DFT results

| Formula | Symmetry | System | Theory | Remark | Result | measured |
|---|---|---|---|---|---|---|
| wurtzite Al$_{0.83}$Sc$_{0.17}$N with 12.5% Y on the cation sublattice | - | fully relaxed Al$_{34}$Sc$_8$Y$_6$N$_{48}$ supercell, one special quasi-random structure | LDA | not checked against measurements | lattice parameter a 3.260 Å; unit-cell dimension along the c axis 4.983 Å | - |
| perovskite-phase SrHfO$_3$ with 2 tantalum substituted for hafnium and 1 strontium vacancy for every 8 formula units | - | lowest-energy configuration found, zero stress, space group P1, pseudocubic axes with a ≤ b ≤ c | r²SCAN+rVV10 | not checked against measurements | lattice parameter a 4.038 Å; lattice parameter b 4.047 Å; length of lattice vector c 4.058 Å; unit-cell volume per formula unit (V/Z) 66.31 Å3; average M–X–M angle between connected octahedra 161.1 deg; greatest deviation of any interaxial angle from 90° 0.2 deg | - |
| wurtzite AlN with 4.17% Yb on the cation sublattice | - | fully relaxed Al$_{46}$Yb$_2$N$_{48}$ supercell, one special quasi-random structure | HSE06 | not checked against measurements | lattice parameter a 3.132 Å; unit-cell dimension along the c axis 4.994 Å | - |
| wurtzite GaN with 16.7% In on the cation sublattice | - | (0001) layer biaxially strained by 0%, one Ga$_{40}$In$_8$N$_{48}$ quasirandom cell, no configurational averaging | r²SCAN | not checked against measurements | lattice parameter a 3.244 Å; unit-cell dimension along the c axis 5.272 Å | - |
| Bi$_5$HfLa$_3$ | P6$_3$/mcm, #193 | - | r²SCAN | without dispersion, so weakly bound layers or chains may lie too far apart | lattice parameter a 9.855 Å; length of lattice vector c 6.576 Å | a = 9.751, c = 6.509 Å (293 K, X-ray powder diffraction) |
| wurtzite GaN alloyed with Zn and Ti at 8.33% and 8.33% of the cation sites, respectively | - | (0001) layer biaxially strained by 0%, one Ga$_{40}$Zn$_4$Ti$_4$N$_{48}$ quasirandom cell, no configurational averaging | PBEsol | not checked against measurements | lattice parameter a 3.199 Å; unit-cell dimension along the c axis 5.183 Å | - |
| AlN with 25% cation-site Gd doping in the layered-hexagonal (h-BN-type) phase, layers held planar | - | fully relaxed Al$_{36}$Gd$_{12}$N$_{48}$ supercell, one special quasi-random structure | r²SCAN | not checked against measurements | lattice parameter a 3.480 Å; unit-cell dimension along the c axis 4.531 Å | - |
| wurtzite AlN alloyed with Sr and Sn at 8.33% and 8.33% of the cation sites, respectively | - | fully relaxed Al$_{40}$Sr$_4$Sn$_4$N$_{48}$ supercell, one special quasi-random structure | HSE06 | not checked against measurements | lattice parameter a 3.205 Å; unit-cell dimension along the c axis 5.125 Å | - |